DFT results

GeSi6 in R3m was studied in HSE06, where its computed lowest direct bandgap equals 2.070 eV.
Within PBE+D3(BJ), 1T-HfSe2 in P-3m1 (+1.6% uniaxial strain along [11-20]) is found to have a lowest optical-branch frequency at the BZ center (negative for an imaginary mode) of 96.38 1/cm.
Li3NbS4 in P-43m (+2.25% biaxial strain in the (001) plane, other dimensions held) was studied in HSE06@PBE, where its computed energy gap equals 4.07 eV.
Within PBEsol, Nb3AsP2 in Cc is found to have a formation energy per atom of -0.98 eV per atom.
GaBNSb in Pmm2 was studied in vdW-DF-C09, where its density of states N(E) averaged over approximately EF ± 0.2 eV equals 0.265 states/eV per atom.
Within MACE-MPA-0 (machine-learned potential), PtTa4C4Sn in P3m1 is found to have a Hill-averaged shear modulus GH of 10.94 GPa, an E_Hill of 31.88 GPa, a C11 of 157.4 GPa, a C12 of 131.6 GPa, a C13 of 90.64 GPa and a C33 of 173.8 GPa.
Within PBE+D3(BJ), Hf2ZrSe5Te in Cm (biaxially strained by +1.5% in the (100) plane) is found to have an a-axis length of 13.89 Å, a lattice parameter b of 3.800 Å, a cell parameter along the c axis of 9.121 Å, a D_calc of 6.998 g/cm^3, a mean NN distance of 2.683 Å and a shortest center-to-vertex distance in the Se coordination polyhedron of 2.641 Å.
Within HSE06@PBE, ordered Mg0.75Zn0.25O in Pmmm is found to have a computed energy gap of 4.90 eV.
Ti3NbN4 in R-3m (biaxially strained by +3% in the (0001) plane) was studied in PBEsol, where its average volume per atom equals 9.9 Å³/atom.
Within r2SCAN, ordered Hf0.5Zr0.5O2 in P4/nbm (same cell size and shape as HfTiO4) is found to have a mean NN distance of 2.060 Å and a mean distance d_avg of the 4 nearest atoms from the Zr site of 2.042 Å.
Within PBE, scandium monotelluride (ScTe) in Fm-3m (remark: doubtful: it includes the strain energy of another functional's geometry) is found to have a formation energy per atom of -1.09 eV per atom.
Within PET-OMat-S (machine-learned potential), antifluorite magnesium stannide in Fm-3m is found to have an average volume per atom of 26.3 Å³/atom. Measurements on it find a volume of 25.80 Å³/atom (diffraction).
Within r2SCAN, Ba3ZrPb2O9 in P-3m1 (same cell size and shape as Ba3ZrSn2O9) (remark: doubtful) is found to have a hole effective mass (harmonic mean over directions) of 0.732 m_0.
In2Al4N5As in P3m1 was studied in optB88-vdW, where its density of states N(E) averaged over approximately EF ± 0.4 eV equals 0.115 states/eV per atom.
NiCu3Al3 in Cm (-0.75% uniaxial strain along [010]) was studied in LDA, where its density of states N(E) averaged over approximately EF ± 0.2 eV equals 0.240 states/eV per atom.
Within PBE+U, BaBi2Cr2O7 in C2 is found to have a formation energy per atom of -1.99 eV per atom.
Sb2Te3 in R-3m (+2% biaxial strain in the (0001) plane) was studied in PET-OMat-S+D3(BJ) (machine-learned potential), where its lowest optical-branch frequency at the BZ center (negative for an imaginary mode) equals 51.99 1/cm.
Within LDA, ordered W0.5Mo0.5Se2 in P-6m2 (biaxially strained by +3% in the (0001) plane) (remark: without LO-TO splitting) is found to have a top zone-centre optical mode of 345 1/cm.
Within PBE+U, MgFe3Ge2O8 in C2/m is found to have a net spin moment of 0.00 μB/atom.
Within r2SCAN, Li2Ti2VO7 in P21/m is found to have a net spin moment of 0.08 μB/atom.
Within PBEsol, NbW4 in C2/m is found to have a mean distance d_avg of the 8 nearest atoms from the Nb site of 2.757 Å.
Within LDA, TlO4Cl in F-43m (+2.25% biaxial strain in the (110) plane, other dimensions held) (remark: doubtful) is found to have a hole effective mass (harmonic mean over directions) of 2.457 m_0.
CuGaOSe in R3m was studied in r2SCAN, where its density of states N(E) averaged over approximately EF ± 0.2 eV equals 0.363 states/eV per atom and its avg. Fermi velocity vF equals 3.101 10⁵ m/s.
Pb3F5Cl in Cmc21 (at p = 4.5 GPa) was studied in rSCAN (remark: doubtful), where its conduction-band effective mass equals 0.91 m_0.